DFT results

tetragonal HfTa<sub>2</sub>Nb<sub>2</sub>N<sub>5</sub> (space group No. 139) by PET-OMAD-S (machine-learned potential) -> C<sub>44</sub> 85.53 GPa
rhombohedral V<sub>2</sub>IrNiSi<sub>2</sub> (space group No. 160) by PET-OMat-S (machine-learned potential) -> C<sub>44</sub> 14.69 GPa, ν<sub>VRH</sub> 0.410, polycrystalline longitudinal elastic wave velocity v<sub>l</sub> 5.172 km s⁻¹, polycrystalline transverse sound velocity 2.023 km s⁻¹, Debye temperature Θ<sub>D</sub> from the average sound velocity 276.3 K
trigonal Ga<sub>2</sub>NP (space group No. 156), on the lattice of Al2NP by PBEsol -> C<sub>44</sub> 50.56 GPa
trigonal CdZnSSe (space group No. 156), on the lattice of HgZnSSe by CHGNet 0.3.0+D3(BJ) (machine-learned potential) -> C<sub>44</sub> 6.02 GPa, ν<sub>VRH</sub> 0.422, polycrystalline longitudinal elastic wave velocity v<sub>l</sub> 3.558 km s⁻¹, polycrystalline transverse sound velocity 1.306 km s⁻¹, Debye temperature Θ<sub>D</sub> from the average sound velocity 152.6 K
trigonal ZrWNbC<sub>3</sub> (space group No. 156) by PET-OMAD-S (machine-learned potential) -> C<sub>44</sub> 200.2 GPa
trigonal Fe<sub>3</sub>Co<sub>10</sub>Pd (space group No. 156) by SevenNet-l3i5 (machine-learned potential) -> C<sub>44</sub> 88.48 GPa
alpha-cristobalite silica by PET-OMAD-S (machine-learned potential) -> C<sub>44</sub> 67.72 GPa [experiment: C44 67.2 GPa (Brillouin scattering)]
fluorite-type PtSn<sub>2</sub> by PBE -> C<sub>44</sub> 21.10 GPa
hexagonal Cs<sub>2</sub>ZrPCl (space group No. 187) by PET-OMat-S (machine-learned potential) -> C<sub>44</sub> 5.46 GPa, ν<sub>VRH</sub> 0.354, polycrystalline longitudinal elastic wave velocity v<sub>l</sub> 3.068 km s⁻¹, polycrystalline transverse sound velocity 1.457 km s⁻¹, Debye temperature Θ<sub>D</sub> from the average sound velocity 141.9 K
trigonal Cd<sub>2</sub>HgZnTe<sub>4</sub> (space group No. 156), P3m1 order with 30% unlike pairs by SevenNet-l3i5 (machine-learned potential) -> C<sub>44</sub> 11.30 GPa, maximum phonon frequency at Γ (simulation cell) 160.7 cm^-1, configurational energy relative to the ordered P3m1 structure containing 20% unlike pairs -0.980 meV per atom, ν<sub>VRH</sub> 0.342, polycrystalline longitudinal elastic wave velocity v<sub>l</sub> 2.969 km s⁻¹, polycrystalline transverse sound velocity 1.453 km s⁻¹
tetragonal Na<sub>2</sub>HfVO<sub>4</sub> (space group No. 123) by PET-OMat-S (machine-learned potential) -> C<sub>44</sub> 82.83 GPa, ν<sub>VRH</sub> 0.247, polycrystalline longitudinal elastic wave velocity v<sub>l</sub> 6.510 km s⁻¹, polycrystalline transverse sound velocity 3.772 km s⁻¹, Debye temperature Θ<sub>D</sub> from the average sound velocity 562.0 K
trigonal W<sub>2</sub>MoCrN<sub>4</sub> (space group No. 164) by SevenNet-0 (machine-learned potential) -> C<sub>44</sub> 25.87 GPa, ν<sub>VRH</sub> 0.416, polycrystalline longitudinal elastic wave velocity v<sub>l</sub> 6.311 km s⁻¹, polycrystalline transverse sound velocity 2.394 km s⁻¹, Debye temperature Θ<sub>D</sub> from the average sound velocity 376.3 K